DFT results

1. LaMo2Ga2C (space group P4/mmm): PET-OMAD-S (machine-learned potential) (remark: without LO-TO splitting) highest optical phonon frequency at Γ 610 1/cm
2. ScBi2S4Br (space group C2/m): BEEF-vdW hole conductivity effective mass (directional harmonic mean) 0.743 m_e, Voigt–Reuss–Hill shear modulus 18.34 GPa, Young's modulus (Voigt–Reuss–Hill average) 44.90 GPa, Hill-averaged Poisson ratio 0.224, polycrystalline P-wave velocity 3.136 km s⁻¹
3. Ti3Rh (space group Fm-3m): WC (remark: not the ground state) theoretical VBM–CBM gap 0.0 eV
4. LuTiSbO<sub>6</sub> (space group P312), constrained to the LuHfSbO<sub>6</sub> lattice: HISS theoretical smallest direct gap 4.996 eV
5. CoNi3Si8 (space group Pm-3m), -2.25% uniaxial strain along [110], other dimensions held: HISS theoretical VBM–CBM gap 0.0 eV
6. SrRu<sub>2</sub>GeAs (space group I4mm), +3% biaxial strain in (001), no Poisson relaxation: HISS DOS within ~0.2 eV of E<sub>F</sub> 0.339 states/eV per atom, total energy per atom referenced to zero strain 31.41 meV/atom, average in-plane stress (tensile positive) 8.363 GPa
7. TiNbAlN (space group P-6m2): HSE06 DOS within ~0.2 eV of E<sub>F</sub> 0.348 states/eV per atom
8. MgBi2O4 (space group C2/m): r2SCAN theoretical VBM–CBM gap 2.6 eV
9. Sr<sub>2</sub>Y<sub>2</sub>AgAuSe<sub>2</sub>Te<sub>4</sub> (space group Amm2): SevenNet-0 (machine-learned potential) mean atomic volume 29 Å³/atom
10. Ti<sub>2</sub>VCu (space group P4<sub>2</sub>/mmc): r2SCAN+SOC theoretical VBM–CBM gap 0.0 eV
11. Fr2AsIBr4 (space group I4mm): MS0 effective mass of electrons 1.01 m_e
12. HfTiTe<sub>4</sub> (space group I-4m2): PBEsol DOS within ~0.4 eV of E<sub>F</sub> 0.615 states/eV per atom, Voigt–Reuss–Hill shear modulus 26.70 GPa, Young's modulus (Voigt–Reuss–Hill average) 64.70 GPa, Γ-point frequency of the computational cell's topmost phonon branch 205.9 1/cm, Hill-averaged Poisson ratio 0.212, polycrystalline P-wave velocity 3.162 km s⁻¹
13. PbZn2HgSe2Te2 (space group Cm): r2SCAN hole conductivity effective mass (directional harmonic mean) 0.766 m_e, Voigt–Reuss–Hill shear modulus 11.47 GPa, Young's modulus (Voigt–Reuss–Hill average) 30.47 GPa, Hill-averaged Poisson ratio 0.329, polycrystalline P-wave velocity 2.608 km s⁻¹
14. CsIrSe2 (space group P-3m1): r2SCAN+D3(BJ)-ATM static dielectric constant ε<sub>0</sub> 11
15. ZrRhPdCu (space group Pmmm): HSE06 theoretical VBM–CBM gap 0.0 eV
16. Hg<sub>2</sub>Pb<sub>2</sub>TeSe<sub>3</sub> (space group Fmm2): LDA (remark: doubtful: it includes the strain energy of another functional's geometry) enthalpy of mixing ΔH<sub>mix</sub> from the P-4m2 end members HgPbSe<sub>2</sub> and HgPbTe<sub>2</sub> -2.379 meV/atom
17. Lu2ScInGaN5 (space group Imm2): PBEsol (remark: doubtful: the cell and its end members may not have kept one structure) enthalpy of mixing ΔH<sub>mix</sub> from the Imm2 end members Sc<sub>3</sub>InGaN<sub>5</sub> and Lu<sub>3</sub>InGaN<sub>5</sub> 7.202 meV/atom
18. SrAgPtSi<sub>2</sub> (space group I-4m2): HSE06 theoretical VBM–CBM gap 0.0 eV
19. RuIrGa<sub>2</sub> (space group Fm-3m): PET-OMAD-S (machine-learned potential) mean atomic volume 13 Å³/atom
20. Ni<sub>4</sub>InSb (space group C2/m), constrained to the Ni<sub>4</sub>AgSb lattice: SOGGA11 DOS within ~0.2 eV of E<sub>F</sub> 0.783 states/eV per atom
21. ZnSe (space group R3m): MS2 theoretical smallest direct gap 1.687 eV; vs experiment: ZnSe (F-43m): band gap = 2.69 eV
22. NbP<sub>2</sub> (space group C2/m): r2SCAN formation enthalpy -0.8 eV atom⁻¹
23. Ag2HfWO6 (space group R-3), on the lattice of Na2HfWO6: HSE06 theoretical smallest direct gap 3.174 eV
24. BaMnGa<sub>2</sub>Ge (space group P4/mmm), -1.2% (100) biaxial strain: r2SCAN mean atomic volume 20 Å³/atom
25. TiV<sub>2</sub>SiC<sub>4</sub> (space group Pmm2): LDA mean atomic volume 11 Å³/atom
26. RbCl (space group R3m): r2SCAN (remark: without LO-TO splitting) highest optical phonon frequency at Γ 154 1/cm; vs experiment: RbCl (Fm-3m): highest zone-centre phonon = 118 cm⁻¹ (film, far-infrared transmission)
27. IrRhZnAl (space group F-43m), -0.8% biaxial strain in the (110) plane: LAK DOS within ~0.2 eV of E<sub>F</sub> 0.229 states/eV per atom, ⟨v<sub>F</sub>⟩ 9.956 10⁵ m/s
28. InLaYAl (space group F-43m): r2SCAN (remark: without LO-TO splitting) highest optical phonon frequency at Γ 206 1/cm
29. CaAgP (space group P6<sub>3</sub>/mmc): MACE-MPA-0 (machine-learned potential) (remark: without LO-TO splitting) highest optical phonon frequency at Γ 244 1/cm
30. Sc<sub>3</sub>Hf<sub>2</sub>ZrP<sub>6</sub> (space group C2/m): PBEsol bulk elastic modulus 126 GPa
31. TiFeNiAl (space group F-43m), +4.5% biaxial strain in the (001) plane: r2SCAN theoretical density 5.996 g/cm3, average nearest-neighbor distance ⟨d<sub>NN</sub>⟩ 2.576 Å, smallest first-neighbour distance of aluminum 2.576 Å, longest Al–X distance (X = first-shell neighbor) 2.576 Å, strain perpendicular to the (001) plane -3.457 %
32. CdZnSn (space group P6<sub>3</sub>mc), constrained to the MgZnSn lattice: HSE06 theoretical VBM–CBM gap 0.0 eV